Relaxed structures from a DFT study of Mo on Si's site in Si2CN4 (Aea2)

They can include metastable forms and reference structures, such as a clean host or a free molecule. Learned potentials proposed many of the starting structures, and made any amorphous part.

A periodic cell (C12MoN48Si23, net moment 2 μB), relaxed in DD-RSH-CAM with forces of up to 0.22 eV/Å left:
84
Lattice="10.9346 0 0 5.4673 -6.963 -7.2743 5.4673 6.963 -7.2743" pbc="T T T"
C 16.391 0.018 -14.355
C 10.782 -0.26 -14.238
N 19.381 -1.161 -11.955
N 13.865 -1.146 -11.897
C 13.661 0.03 -11.893
C 19.156 0.01 -11.942
N 18.93 1.179 -11.888
N 13.45 1.203 -11.847
Si 7.729 -4.133 -9.744
Si 13.175 -4.147 -9.684
Si 10.447 -2.802 -9.705
Si 15.887 -2.799 -9.725
Si 11.458 2.841 -9.702
Si 16.949 2.8 -9.704
Si 8.707 4.149 -9.658
Si 14.224 4.15 -9.677
N 10.763 -1.156 -9.506
N 16.16 -1.165 -9.458
C 10.948 0.021 -9.516
C 16.404 -0.002 -9.505
N 11.133 1.199 -9.485
N 16.645 1.161 -9.505
N 17.157 -3.726 -9.076
N 8.951 -3.213 -8.956
N 11.678 -3.735 -8.935
N 14.425 -3.242 -8.903
N 7.496 3.188 -8.911
N 12.956 3.242 -8.945
N 15.703 3.686 -8.926
N 10.225 3.773 -8.933
Mo 5.84 -4.284 -7.252
Si 11.485 -4.135 -7.271
Si 8.777 -2.838 -7.283
Si 14.139 -2.747 -7.268
Si 7.701 2.765 -7.258
Si 13.109 2.849 -7.281
Si 15.906 3.962 -7.256
Si 10.388 4.167 -7.27
N 13.627 -1.153 -7.182
N 11.124 -5.771 -7.064
N 8.422 -1.203 -7.076
C 8.284 -0.023 -7.092
C 13.535 0.032 -7.142
N 8.157 1.161 -7.065
N 13.426 1.213 -7.065
N 10.721 5.807 -7.058
N 5.471 5.529 -6.956
N 16.104 -6.038 -6.922
N 7.597 -3.78 -6.492
N 12.981 -3.766 -6.504
N 10.278 -3.179 -6.508
N 6.177 3.01 -6.498
N 11.625 3.242 -6.51
N 14.38 3.725 -6.526
N 8.881 3.783 -6.517
N 15.617 -2.967 -6.431
Si 8.738 4.179 -4.854
Si 14.24 4.155 -4.873
Si 7.689 -4.108 -4.827
Si 13.143 -4.139 -4.838
Si 10.419 -2.792 -4.84
Si 4.901 -2.735 -4.764
Si 6.037 2.796 -4.806
Si 11.485 2.844 -4.845
N 10.754 -1.149 -4.622
C 10.951 0.027 -4.643
N 11.147 1.203 -4.619
C 5.47 0.028 -4.45
N 5.217 -1.133 -4.391
N 5.72 1.189 -4.444
N 6.159 -3.722 -4.099
N 11.644 -3.743 -4.083
N 8.918 -3.172 -4.069
N 7.535 3.225 -4.072
N 13.021 3.204 -4.134
N 4.804 3.775 -4.101
N 10.245 3.798 -4.114
N 3.413 -3.202 -4.04
N 2.873 -1.18 -2.152
C 2.714 0.001 -2.195
C 8.26 0.004 -2.194
N 2.541 1.184 -2.183
N 8.036 1.173 -2.211
N 8.49 -1.166 -2.134

A periodic cell (C12MoN48Si23, charge -1, net moment 3 μB), relaxed in DD-RSH-CAM with forces of up to 0.12 eV/Å left:
84
Lattice="10.9346 0 0 5.4673 -6.963 -7.2743 5.4673 6.963 -7.2743" pbc="T T T"
C 16.345 0.005 -14.336
C 10.785 -0.311 -13.801
N 10.741 0.804 -13.401
N 13.751 -1.181 -11.907
N 19.305 -1.213 -11.935
C 13.619 0.006 -11.853
C 19.095 -0.036 -11.921
N 18.862 1.131 -11.864
N 13.492 1.186 -11.751
Si 13.136 -4.165 -9.676
Si 7.632 -4.105 -9.7
Si 10.404 -2.829 -9.7
Si 15.831 -2.769 -9.71
Si 11.428 2.825 -9.687
Si 16.93 2.812 -9.687
Si 14.186 4.119 -9.657
Si 8.696 4.167 -9.663
N 10.731 -1.177 -9.508
N 15.949 -1.09 -9.519
C 10.9 0.004 -9.507
C 16.324 0.036 -9.502
N 11.066 1.185 -9.457
N 16.692 1.169 -9.444
N 17.12 -3.59 -9.069
N 11.634 -3.764 -8.928
N 8.923 -3.245 -8.936
N 14.362 -3.243 -8.914
N 7.473 3.23 -8.903
N 12.928 3.197 -8.918
N 15.671 3.679 -8.913
N 10.204 3.781 -8.916
Mo 5.888 -4.556 -7.272
Si 11.452 -4.145 -7.257
Si 8.732 -2.867 -7.258
Si 7.666 2.761 -7.261
Si 13.078 2.79 -7.258
Si 14.165 -2.83 -7.246
Si 15.867 3.979 -7.236
Si 10.358 4.149 -7.247
N 11.061 -5.782 -7.065
N 8.384 -1.215 -7.082
N 13.682 -1.212 -7.1
C 8.252 -0.035 -7.114
C 13.532 -0.035 -7.099
N 13.363 1.145 -7.059
N 8.138 1.153 -7.106
N 5.414 5.528 -6.951
N 10.691 5.79 -7.018
N 7.602 -3.83 -6.466
N 12.95 -3.81 -6.495
N 10.262 -3.17 -6.501
N 15.611 -3.137 -6.45
N 6.14 2.985 -6.498
N 11.59 3.209 -6.496
N 14.345 3.668 -6.502
N 8.848 3.763 -6.506
Si 14.2 4.105 -4.855
Si 13.121 -4.175 -4.825
Si 7.669 -4.142 -4.814
Si 4.892 -2.835 -4.82
Si 10.391 -2.808 -4.828
Si 5.997 2.749 -4.807
Si 11.436 2.836 -4.822
Si 8.689 4.16 -4.845
N 10.73 -1.162 -4.597
C 10.894 0.018 -4.618
N 11.055 1.2 -4.591
N 5.198 -1.191 -4.512
C 5.429 -0.028 -4.51
N 5.654 1.143 -4.443
N 11.618 -3.758 -4.074
N 6.157 -3.737 -4.061
N 12.99 3.136 -4.121
N 7.5 3.173 -4.072
N 4.774 3.743 -4.095
N 10.205 3.816 -4.114
N 3.395 -3.23 -4.033
N 8.897 -3.185 -4.05
N 2.888 -1.131 -2.203
C 8.204 -0.024 -2.175
N 8.003 1.151 -2.174
N 8.414 -1.196 -2.13
C 2.605 0.024 -2.127
N 2.293 1.181 -1.998

A periodic cell (C12MoN48Si23, charge -3, atomic moments summing to 0.8 μB), relaxed in r2SCAN with forces of up to 0.56 eV/Å left:
84
Lattice="10.9346 0 0 5.4673 -6.963 -7.2743 5.4673 6.963 -7.2743" pbc="T T T"
C 11.1 0.069 -14.399
C 16.428 0.055 -14.345
N 13.881 -1.158 -11.896
N 19.267 -1.274 -11.784
C 13.694 0.034 -11.801
C 18.981 -0.106 -11.738
N 18.614 1.037 -11.604
N 13.511 1.213 -11.633
Si 16.994 2.762 -9.771
Si 7.639 -4.227 -9.676
Si 13.171 -4.073 -9.681
Si 15.964 -2.91 -9.656
Si 10.373 -2.791 -9.679
Si 11.525 2.891 -9.714
Si 8.742 4.077 -9.7
Si 14.297 4.182 -9.722
N 16.396 -1.253 -9.476
N 10.68 -1.128 -9.467
C 16.458 -0.048 -9.466
C 10.936 0.053 -9.488
N 11.187 1.235 -9.449
N 16.509 1.163 -9.394
N 17.049 -4.015 -9.028
N 11.641 -3.712 -8.959
N 8.868 -3.217 -8.951
N 14.388 -3.112 -8.964
N 15.801 3.785 -8.966
N 7.563 3.069 -8.941
N 13.035 3.273 -8.949
N 10.278 3.794 -8.931
Si 11.506 -4.057 -7.272
Si 14.223 -2.658 -7.284
N 13.514 -1.08 -7.313
Si 7.709 2.767 -7.261
Si 13.196 2.917 -7.279
Si 10.425 4.181 -7.272
Si 15.963 4.197 -7.299
Si 8.664 -2.937 -7.245
C 13.56 0.11 -7.164
N 11.181 -5.726 -7.068
N 5.468 5.824 -7.069
N 8.3 -1.261 -7.021
C 8.174 -0.066 -7.009
N 13.587 1.309 -6.973
N 10.744 5.827 -7.027
Mo 5.491 -4.908 -6.943
N 8.059 1.143 -6.935
N 12.987 -3.658 -6.55
N 7.575 -3.965 -6.505
N 10.254 -3.154 -6.54
N 15.708 -2.668 -6.513
N 6.203 3.186 -6.518
N 11.683 3.267 -6.519
N 8.924 3.769 -6.519
N 14.43 3.876 -6.537
N 15.014 -5.113 -5.919
Si 13.489 -4.363 -5.017
Si 7.708 -4.132 -4.857
Si 10.511 -2.862 -4.855
Si 4.959 -2.701 -4.853
Si 11.504 2.827 -4.851
Si 6.046 2.854 -4.837
Si 14.236 4.108 -4.839
Si 8.787 4.176 -4.843
C 10.959 -0.002 -4.689
N 11.058 1.203 -4.718
N 10.839 -1.197 -4.621
N 5.686 1.236 -4.573
C 5.462 0.057 -4.434
N 5.232 -1.107 -4.223
N 11.736 -3.81 -4.144
N 6.229 -3.655 -4.086
N 3.504 -3.247 -4.061
N 8.968 -3.168 -4.105
N 13.046 3.092 -4.124
N 7.556 3.224 -4.094
N 4.821 3.81 -4.09
N 10.295 3.808 -4.111
N 8.502 -1.132 -2.171
C 2.766 -0.079 -2.191
C 8.27 0.053 -2.2
N 2.725 1.124 -2.23
N 8.018 1.233 -2.189
N 2.82 -1.284 -2.099
